First-principles data

| Crystal | Space group | System | experiment | Functional | Remark | Result |
|---|---|---|---|---|---|---|
| rock-salt SrS | Fm-3m | - | volume = 27.26 Å³/atom (diffraction) | MS2 | - | cell volume per atom 27.4 Å³/atom |
| CaSi | - | (001) film, about 8 Å thick | - | PBE | - | WF 3.45 eV |
| orthorhombic Ge₄PbSi₃ | Amm2 | Fe replacing Pb (FePb), 1 of 4 replaced | - | PBE | doubtful: the moment doesn't fit the electron count, so bands are partly filled on this k-mesh | M_tot per cell 2.963 μ_B; maximum local spin moment 2.406 μ_B |
| orthorhombic N₃Nb₂Ta | Amm2 | - | - | r²SCAN | - | unit-cell parameter a 2.881 Å; lattice constant b 2.949 Å; lattice parameter c 15.32 Å |
| GaAlAs2 | P1 | Sn substituting for Al (site 1 of 3), 1 in 6 | - | revTPSS | doubtful: it includes the strain energy of another functional's geometry | substitution energy E_sub 1.67 eV |
| trigonal AlAs₃GaIn | P3m1 | (11-20) surface, 8.3 Å thick film | - | SevenNet-l3i5 (machine-learned potential) | - | surface energy per unit area 0.50 J/m2 |
| CuO | P42/mmc | - | - | BLYP | - | average DOS within approximately ±0.2 eV of the Fermi level 0.552 states/eV per atom; average Fermi velocity 2.957 10⁵ m/s |
| trigonal AsIn₃P₂ | P-3m1 | neutral In monovacancy (VIn) (next to 3 As and 3 P), 24-atom supercell, elemental reference states | - | PET-MAD-S 1.6 (machine-learned potential) | - | E_form 2.49 eV |
| δ-CW | - | N replacing C (NC), 1 of 18 replaced | - | PBE | doubtful: it includes the strain energy of another functional's geometry | substitution energy E_sub -1.02 eV |
| trigonal In₂NP | P3m1 | (11-20) surface, 9.7 Å thick film | - | PBEsol | - | ionization potential (IP) 5.10 eV |
| Bi₂SeTe₂ | - | isolated sheet | - | PBE | doubtful | electron affinity χ 4.90 eV |
| trigonal CsO₇Pb₂RbSn₂ | P3 | - | - | HSE06@PBE | - | calculated largest energy gap near the Fermi level 4.000 eV; calculated E_gap (HOMO-LUMO) 4.000 eV |
| monoclinic Al₃As₃GaIn₂P₃ | Cm | (010) surface, 18.2 Å thick film | - | PBEsol | - | electron affinity χ 4.24 eV |
| Mg2ZnSi3N6 | Cm | (010) surface, 9.2 Å film | - | HSE06@PBE | - | ionization potential (IP) 5.73 eV |
| FeSi-type AlPt | - | (001) surface, 7.3 Å thick film | - | r²SCAN | - | WF 4.58 eV |
| monoclinic Cu₃InO₂ | P2 | (100) surface, 9.1 Å thick film | - | PBE | - | surface energy per unit area 0.40 J/m2 |